Formula & Symmetry & experiment & Functional & Remark & Result \\
\hline
monoclinic CoV$_2$S$_4$ & C2/m, no. 12 & - & r2SCAN & - & net magnetic moment μ 0.14 μB/atom \\
tetragonal KYSn & P4/nmm, no. 129 & - & r2SCAN & - & net magnetic moment μ 0.00 μB/atom \\
tetragonal CaMnC & P4$_2$/mmc, no. 131 & - & r2SCAN & - & E$_f$ 0.06 eV per atom \\
trigonal lithium hexafluorohafnate & P$\bar{3}$1m, no. 162 & - & r²SCAN+rVV10 & - & E$_f$ -3.74 eV per atom \\
LiEuBr3 & Pnma & - & r2SCAN & the magnetic order is undecided & maximum local magnetic moment 6.91 Bohr magnetons; saturation magnetization 0.61 T; energy gain of the FM state over the most stable alternative spin configuration 0.0 meV per magnetic atom \\
triclinic Na$_2$Fe(SO$_4$)$_2$·2H$_2$O & P$\bar{1}$, no. 2 & - & r2SCAN & - & net magnetic moment μ 0.00 μB/atom \\
orthorhombic zinc orthotitanate & Imma, no. 74 & Zn2TiO4 (cubic inverse spinel, Fd-3m): optical gap = 3.44 eV (direct Tauc plot, phase assigned within multiphase powder, diffuse reflectance Tauc plot) & PBE & - & calculated minimum direct energy gap 1.78 eV \\
orthorhombic BaGa$_2$Te$_4$ & Cccm, no. 66 & - & r²SCAN+rVV10 & - & crystallographic density D$_x$ 5.35 g cm⁻³; formation energy ΔE$_{cp}$ relative to the most competing phases -47 meV per atom; crystal binding energy relative to isolated atoms 3.55 eV per atom \\
hexagonal lanthanum nickel manganite & P6$_3$/mmc, no. 194 & La2NiMnO6 (cation-ordered double perovskite, P21/c): saturation moment per atom = 0.45 μB (powder, 5 K, magnetometry); La2NiMnO6 (double perovskite): ordered moment = 3 μB (ceramic, for Mn, neutron diffraction) & r²SCAN+rVV10 & - & maximum local magnetic moment 2.47 Bohr magnetons; saturation magnetization 0.00 T; energy gain of the FM state over the most stable alternative spin configuration -1 meV per magnetic atom \\
monoclinic ThTiGeO$_6$ & Cm, no. 8 & - & PBEsol & - & crystallographic density D$_x$ 6.59 g cm⁻³ \\
orthorhombic Mn$_6$Fe$_3$InGa$_2$ & Imm2, no. 44 & - & r2SCAN & - & E$_f$ -0.05 eV per atom \\
tetragonal KEuO$_2$ & I$\bar{4}$2d, no. 122 & - & PBE & - & cell volume per atom 21.6 Å3/atom \\